Calculated properties

At the PBE level, Pb₃Sr (space group No. 221) (remark: doubtful) shows a density of states N(E) averaged over approximately EF ± 0.2 eV of 0.484 states/eV per atom and a ⟨vF⟩ of 4.696 10⁵ m/s.

According to revPBE+D3(BJ), AgLaZn (space group No. 187) (uniaxially strained by +2% along [112̄0]) has a density of states N(E) averaged over approximately EF ± 0.2 eV of 0.586 states/eV per atom, a strain energy of 3.013 meV/atom and a stress along the uniaxial loading direction (positive for tension) of 1.887 GPa.

According to PBEsol, indium phosphide (space group No. 140) has a density of states N(E) averaged over approximately EF ± 0.2 eV of 0.547 states/eV per atom.

According to PBE, Mg₅Pb (space group No. 155) has a density of states N(E) averaged over approximately EF ± 0.2 eV of 0.435 states/eV per atom.

At the PBE level, Ba₂NbO₆Ti (space group No. 123) shows a density of states N(E) averaged over approximately EF ± 0.2 eV of 0.201 states/eV per atom.

According to SCAN, trizinc diantimonide (space group No. 224) (remark: doubtful) has a density of states N(E) averaged over approximately EF ± 0.2 eV of 0.281 states/eV per atom.

At the PBEsol level, Fe₆NiPt (space group No. 123) (uniaxially strained by -1.5% along [100]) shows a density of states N(E) averaged over approximately EF ± 0.2 eV of 1.027 states/eV per atom, a spin polarization P close to the Fermi level of -51.55 %, a largest on-site spin moment of 2.662 μB, a strain energy of 0.429 meV/atom and a stress along the uniaxial loading direction (positive for tension) of -0.769 GPa.

Measurements on MnTe (P63/mmc) find an ordered moment of 4.62 μB (for Mn, at 2 K, by neutron diffraction, on a single crystal). At the r²SCAN level, manganese telluride (space group No. 194) (under biaxial strain of -1% in the (0001) plane) (remark: doubtful: the result may owe much to the strain of another method's geometry) shows a density of states N(E) averaged over approximately EF ± 0.2 eV of 0.038 states/eV per atom and a largest on-site spin moment of 4.086 μB.

According to r²SCAN+rVV10, titanium digermanide (space group No. 139) has a density of states N(E) averaged over approximately EF ± 0.2 eV of 0.851 states/eV per atom and a ⟨vF⟩ of 4.627 10⁵ m/s.

At the LDA level, CoMo₂S₄ (space group No. 12) (under biaxial strain of -1% in the (010) plane) shows a density of states N(E) averaged over approximately EF ± 0.2 eV of 0.559 states/eV per atom.

At the r²SCAN level, TiIrSi4 (space group Amm2) shows a density of states N(E) averaged over approximately EF ± 0.2 eV of 0.425 states/eV per atom.

At the PW91 level, LiAuPbN2 (space group P-4m2) (on the lattice of LiAgPbN2) shows a density of states N(E) averaged over approximately EF ± 0.2 eV of 0.291 states/eV per atom.